formula	space group	system	theory	remark	result	experiment
InSbSeTe2	-	sheet, on the lattice of BiSbSeTe2	HSE06	doubtful	electron affinity χ 4.2 eV	-
CrB-type strontium monosilicide	-	-	PBEsol+SOC	-	calculated band-gap energy 0.0 eV	-
monoclinic ditantalum pentoxide	Cm	-	LDA	-	calculated direct gap E_g,dir 3.089 eV	Ta2O5 (Amm2): band gap = 4.0 eV (powder, diffuse reflectance)
InB3N2As2	R3m	at 8 GPa	PBEsol	-	lattice parameter a 3.202 Å; length of lattice vector c 31.57 Å; mass density 5.777 g/cm3; mean NN distance 1.748 Å; min. As–1NN distance 1.980 Å; distance from arsenic to the furthest atom in its first coordination sphere 2.023 Å	-
MgZn3O4	Pm	-	rSCAN	doubtful: it includes the strain energy of another functional's geometry	energy relative to the Pc ordering 0.140 meV per atom	-
monoclinic SnGeSiS6	P2	-	SevenNet-0 (machine-learned potential)	-	volume 32 A^3/atom	-
trigonal PtSnSe4 (platinum tin selenide)	P-3m1	-	PBE+D3(BJ)	doubtful	c-axis Drude plasma frequency 1.720 eV	-
hexagonal LaMoGe3 (lanthanum molybdenum germanide)	P63/mmc	-	SCAN	-	volume 20 A^3/atom	-
hexagonal FeSe	P63/mmc	-	PBE+D2	-	volume 15 A^3/atom	volume = 17.06 Å³/atom (diffraction)
SnWS4	P-6m2	-	PBE0	doubtful: the step to a band edge, which was taken from another method's bands, may not hold here	calculated direct gap E_g,dir 2.254 eV	-
monoclinic magnesium metagermanate	C2/m	+0.75% axial strain in the [100] direction	PBE	-	lattice parameter a 12.97 Å; lattice constant b 3.062 Å; length of lattice vector c 5.836 Å; mass density 4.238 g/cm3; mean NN distance 1.820 Å; min. Ge–1NN distance 1.733 Å	unstrained MgGeO3 (ilmenite, R-3): density = 4.97 g/cm³
cubic Ni-Cu-Sn compound Ni2CuSn	F-43m	at a pressure of 6 GPa	PBEsol+SOC	-	density of states N(E) averaged over approximately E_F ± 0.2 eV 0.535 states/eV per atom; average Fermi velocity 6.322 10⁵ m/s	-
orthorhombic HfSnSi2O8	Cmmm	-	PBEsol	-	energy relative to the Immm ordering 0.740 meV per atom	-
tetragonal In4GaNAs4	I4mm	-	PBE	-	mass density 6.509 g/cm3; mean NN distance 2.541 Å; lattice parameter a 3.878 Å; length of lattice vector c 28.59 Å; N-site bond length averaged over the 6 nearest neighbours 2.526 Å	-
monoclinic In4Ga2P3As3	Cm	(001) in-plane biaxial strain of +1.5%	LDA	-	strain energy per atom 4.598 meV per atom; avg. in-plane stress (+ = tension) 2.038 GPa	-
tetragonal copper monoxide	P42/mmc	(001) in-plane biaxial strain of -1.5%	PBE+D3(BJ)	-	density of states N(E) averaged over approximately E_F ± 0.2 eV 0.554 states/eV per atom; average Fermi velocity 2.996 10⁵ m/s	-